First-principles data

Q: What does r2SCAN meta-GGA give for CaGaGeH (space group P3m1, no. 156) (under biaxial strain of -1% in the (0001) plane)?
A: The volume per atom is 17.3 A^3/atom.
Experimentally, unstrained CaGaGeH (P3m1) has a volume of 17.90 Å³/atom (diffraction).

Task: estimate the PBE+D3(BJ) result for SrPbSiGeO6 (space group Pmmm).
Answer: volume per atom 10.9 A^3/atom

Task: estimate the DFT (PBEsol) result for Na2TaNbO6 (space group P4/mmm, no. 123).
Answer: volume per atom 12.3 A^3/atom

Task: estimate the PET-OMat-S (machine-learned potential) result for TiTaGeSi3 (space group C2, no. 5) (external pressure of 6 GPa).
Answer: volume per atom 14.4 A^3/atom

Task: estimate the r2SCAN meta-GGA result for SnO (space group Fm-3m, no. 225).
Answer: volume per atom 16.2 A^3/atom
In the lab, SnO (P4/nmm) shows a volume of 17.46 Å³/atom (diffraction).

Q: What does DFT-LDA give for PbCaTi2O6 (space group P4/mmm)?
A: The volume per atom is 11.4 A^3/atom.

Q: What does PET-OMat-S (machine-learned potential) give for RuPb2TaO6 (space group Fm-3m, no. 225)?
A: The volume per atom is 13.1 A^3/atom.

Q: What does PET-OMat-S (machine-learned potential) give for Cs2S3 (space group Cmc2_1, no. 36)?
A: The volume per atom is 37.0 A^3/atom.
When it is measured, the volume is 34.21 Å³/atom (diffraction).

Task: estimate the BLYP result for BaAl4 (space group I4/mmm, no. 139) (-0.75% axial strain in the [001] direction).
Answer: volume per atom 25.5 A^3/atom

Q: What does MACE-MPA-0 (machine-learned potential) give for HfSn2SiO8 (space group Cmm2)?
A: The volume per atom is 11.3 A^3/atom.

Task: estimate the r2SCAN meta-GGA result for KNaSe (space group P4/nmm, no. 129).
Answer: volume per atom 31.4 A^3/atom
When KNaSe (Pnma) is measured, the volume is 28.00 Å³/atom (diffraction).

Task: estimate the DFT-LDA result for B2NAs (space group P-4m2, no. 115).
Answer: volume per atom 9.3 A^3/atom

Task: estimate the DFT (PBEsol) result for TiCo2Ta (space group P4/mmm) (remark: not the ground state).
Answer: volume per atom 13.3 A^3/atom

Task: estimate the r2SCAN+D3(BJ) result for Te-I.
Answer: volume per atom 33.9 A^3/atom
In the lab, it shows a volume of 34.00 Å³/atom (diffraction).

Task: estimate the DFT-LDA result for Ga2AlP3 (space group P-3m1, no. 164).
Answer: volume per atom 16.1 A^3/atom

Task: estimate the PET-OMat-S (machine-learned potential) result for PdCo3 (space group Pmmm, no. 47).
Answer: volume per atom 12.1 A^3/atom

Task: estimate the PET-OMat-S (machine-learned potential) result for Nb2WMo2 (space group I4/mmm, no. 139) (-3% axial strain in the [100] direction).
Answer: volume per atom 16.6 A^3/atom

Task: estimate the PBE+D3(BJ) result for TiCl4 (space group P2/c, no. 13) (under biaxial strain of -2.4% in the (001) plane).
Answer: volume per atom 24.3 A^3/atom
Experiment gives unstrained TiCl4 (P21/c) a volume of 29.62 Å³/atom (150 K, diffraction).

Task: estimate the MACE-MPA-0 (machine-learned potential) result for L12 AuCu3 (external pressure of 4 GPa).
Answer: volume per atom 13.2 A^3/atom
Measurements on AuCu3 (Pm-3m) at ambient pressure find a volume of 13.08 Å³/atom (diffraction).

Task: estimate the PBE+U result for rutile TiO2 (space group P4_2/mnm, no. 136).
Answer: volume per atom 11.0 A^3/atom
Experiment gives it a volume of 10.39 Å³/atom (diffraction).

Task: estimate the DFT-LDA result for diamond-cubic Ge (space group Fd-3m).
Answer: volume per atom 21.8 A^3/atom
In the lab, Ge (Fd-3m) shows a volume of 22.64 Å³/atom (298 K, diffraction).

Task: estimate the SevenNet-0 (machine-learned potential) result for In6PAs3Sb2 (space group P3m1) (+1.2% biaxial strain in the (0001) plane).
Answer: volume per atom 25.3 A^3/atom

Task: estimate the DFT (PBEsol) result for RuPdZnPb (space group P4mm, no. 99) (under biaxial strain of +1.6% in the (001) plane).
Answer: volume per atom 16.3 A^3/atom

Q: What does PET-OMat-S (machine-learned potential) give for Zr4CN3 (space group R-3m, no. 166) (under biaxial strain of +2.4% in the (0001) plane)?
A: The volume per atom is 12.8 A^3/atom.